SrPbMo2O8 in I-4, (100) surface | r2SCAN+rVV10 | surface energy per unit area 0.9 J m⁻²
tetragonal Th₄PdAu in No. 97 | r2SCAN | elastic shear modulus 23 GPa | modulus of elasticity 64 GPa
CuAlTeS in Pmc21 | r2SCAN | cell volume per atom 22 Å3/atom
trigonal Ti₆NbV₇S₂₆(0001) in No. 147 | r2SCAN | work function φ 5.5 eV
orthorhombic VSbO₃ in No. 62 | HSE06 | computed minimum direct band gap 1.58 eV
monoclinic Hf₃ZrN₂(100) in No. 12 | r2SCAN | surface energy per unit area 2.3 J m⁻²
rhombohedral Ni₂GeSi₃(0001) in No. 166, slab: large | r2SCAN | r²SCAN adsorption energy of H -0.01 eV | adsorption energy of CO calculated with the r²SCAN functional -0.25 eV | r2SCAN adsorption energy of H relative to that of CO 0.24 eV
Sc17Ti4Ta4C21 in P-1, (101) surface | r2SCAN | ionization potential (IP) 3.2 eV
tetragonal Sc₈ThN₉ in No. 139 | r2SCAN | computed energy gap 0.0 eV
VOsBe2 in I4/mmm | r2SCAN | cell volume per atom 11 Å3/atom
AcNi2Sb2 in P4/nmm, (101) surface, no spin | r2SCAN | work function φ 3.1 eV
MgSc4(SH)2S6 in Imm2 | r2SCAN | net magnetization 0.0 μ_B/atom
orthorhombic W₃Te₃Se₂S in No. 58 | HSE06 | computed energy gap 1.3 eV
triclinic Ga₃AlTa₂Sb₂O₁₆ in No. 1 | r2SCAN | formation energy per atom -2.3 eV per atom
RbK4Ba3Bi4Hf4O24 in P-43m, neutral O vacancy | r2SCAN | vacancy-induced change in total magnetic moment 0.00 μ_B
orthorhombic NbCuAlSi in No. 47 | r2SCAN | bulk modulus B 158 GPa
orthorhombic TaNb₅HgBi in No. 63 | r2SCAN | cell volume per atom 21 Å3/atom
orthorhombic ThMgCo₂ in No. 51 | r2SCAN | density 8.13 g/cc | ΔE vs. competing phases 77 meV/atom | crystal binding energy relative to isolated atoms 4.30 eV per atom | electronic DOS g(E_F) 0.97 per eV per atom
monoclinic KTi₈Nb₄TlPb₂Sn₃ in No. 12 | r2SCAN+rVV10 | density 7.46 g/cc | ΔE vs. competing phases 52 meV/atom | crystal binding energy relative to isolated atoms 4.81 eV per atom | electronic DOS g(E_F) 0.79 per eV per atom
rhombohedral PtTe₈(11-20) in No. 148 | r2SCAN+rVV10 | surface energy per unit area 0.3 J m⁻²
triclinic W₈Sb₁₆O₄₇Se in No. 1 | r2SCANh | formation energy per atom -1.8 eV per atom
TiS3 in P21/m | HSE06 | computed minimum direct band gap 1.10 eV; vs experiment: optical gap = 1.07 eV (at an unstated temperature, from the photocurrent's spectrum, on interconnected ribbons)
orthorhombic Sc₂SiAs in No. 63 | r2SCAN+rVV10 | density 4.15 g/cc | ΔE vs. competing phases 32 meV/atom | crystal binding energy relative to isolated atoms 5.30 eV per atom | electronic DOS g(E_F) 0.30 per eV per atom
SrNiO3 in Pnma | r2SCAN | bulk modulus B 96 GPa